First-principles data

molybdenum phosphide in P-6m2, no. 187 / PBEsol (remark: without LO-TO splitting) / highest-frequency Γ mode without LO–TO splitting: 412 cm^-1; vs measured: highest zone-centre phonon = 409 cm⁻¹ (single crystal, Raman at room temperature)